Computed values

gamma′-Ni3Al [Pm-3m] by EAM (force field) => bulk elastic modulus 114 GPa [expt.: bulk modulus = 173.9 GPa (single crystal)]
Fe$_{4}$CoPd$_{2}$Ni [#139] by EAM (force field) => bulk elastic modulus 153 GPa
Ti$_{5}$IrGa$_{2}$ [#139] by r2SCAN => bulk elastic modulus 151 GPa
LaCoGe [#109] by SevenNet-l3i5 (machine-learned potential) => bulk elastic modulus 92 GPa
Zr4Cu3 [I4/mmm] by PET-OMAD-S (machine-learned potential) => bulk elastic modulus 111 GPa
C$_{5}$H$_{13}$Cl$_{3}$N$_{2}$Mn [#4] by SevenNet-0+D3(BJ) (machine-learned potential) => bulk elastic modulus 15 GPa
Zr$_{3}$HfCN$_{3}$ [#123] by HSE06 => bulk elastic modulus 270 GPa
NbSe3Sr [Pm-3m, #221] by HSE06 => bulk elastic modulus 78 GPa